pyrite-type SiN2: calculated and measured properties

Lattice constant a
- experiment: 4.437 Å
- calculated, DFT (r2SCAN): 4.44 Å
- calculated, hybrid DFT (HSE06): 4.419 Å
- calculated, DFT-PBEsol: 4.441 Å

Bulk modulus
- experiment: 354 GPa
- calculated, DFT-PBE: 321 GPa
- calculated, r2SCAN+rVV10: 355 GPa
- calculated, AFQMC on the volume (with the RPA's size correction): 356.4 GPa
- calculated, DFT-PBEsol: 339.4 GPa
- calculated, DFT (r2SCAN): 351 GPa
- calculated, PET-OMAD-S (machine-learned potential): 339.2 GPa